TiMnAl2 (P4/mmm), neutral C at an interstitial site (C_i), periodic cell with 32 atoms by DFT-HSE06 -> mean density of states in a window of roughly ±0.4 eV centred on EF 0.371 states/eV per atom, spin polarisation near the Fermi level -28.10 %, total spin magnetic moment of the cell 31.92 μ_B, largest local spin magnetic moment μ_spin 3.589 μ_B
MoNi2Si2 (P4/mbm), Sb atom occupying a Si lattice site (SbSi), sublattice concentration 1/12 by r2SCAN+SOC -> mean density of states in a window of roughly ±0.4 eV centred on EF 0.275 states/eV per atom
Rb5NaO2Te (P4/mmm), neutral O vacancy, 36-atom cell, from the pure elements by DFT-HSE06 (remark: doubtful: it includes the strain energy of another functional's geometry) -> E_f 2.6 eV
(110) Ti2MoFe surface (P4/mmm), 8.5-Å-thick slab by DFT (LDA) -> mean density of states in a window of roughly ±0.2 eV centred on EF 1.296 states/eV per atom
MgPd7Sb2As2 (C2/m) by DFT-r2SCAN -> a 5.508 angstrom, lattice parameter b 5.508 angstrom, lattice constant c 15.31 angstrom
(100) Sn2MnTe4 surface (C2/m), 6.8-Å-thick slab by DFT-r2SCAN -> mean density of states in a window of roughly ±0.2 eV centred on EF 0.390 states/eV per atom, spin polarisation near the Fermi level 31.79 %, largest local spin magnetic moment μ_spin 3.946 μ_B
Hf3TiS4Se4 (P-3m1), neutral interstitial Ti (Ti_i), periodic cell with 36 atoms by r2SCAN+D3(BJ) -> maximum atomic displacement in the host lattice 2.806 angstrom
MgCd4Se5 (I-4) by DFT-r2SCAN -> electron effective mass m* 0.13 m_e
(110) cubic zinc peroxide surface, 8.6-Å-thick slab by PBEsol+U -> computed energy band gap 1.5 eV [experiment: ZnO2 (Pa-3): band gap = 4.6 eV (nanostructure, optical absorption)]
AgAl4 (C2/m), Ge substituting for Al, 1 in 24 by DFT-r2SCAN -> substitutional energy 0.6 eV
Y6GaSb2 (P31m), neutral Ga-on-Sb antisite defect (GaSb), 27-atom supercell, referenced to the pure elements by optB86b-vdW (remark: doubtful: it includes the strain energy of another functional's geometry) -> E_f 1.4 eV
wurtz-stannite MgCu2SiSe4, O atom occupying a Se lattice site (OSe) (site 3 of 3), sublattice concentration 1/16 by DFT-HSE06 -> computed largest gap near EF 2.010 eV, computed occupied-unoccupied gap 2.010 eV
MgCoGe (P4/nmm), (100) surface, 17.3 Å film by r2SCAN+rVV10 -> workfunction 4.4 eV
V2Mn3Ru3 (R3m), neutral Ru vacancy (site 2 of 3), 32-atom cell, from the pure elements by DFT-r2SCAN (remark: doubtful) -> E_f 1.9 eV
(010) In4HgSe3 surface (Pmn21), 8.0-Å-thick slab by DFT-HSE06 -> E_vac − E_VBM 4.3 eV
sodium tetrafluoroaluminate (P21/m) by DFT-HSE06 -> computed largest gap near EF 9.021 eV, computed occupied-unoccupied gap 9.021 eV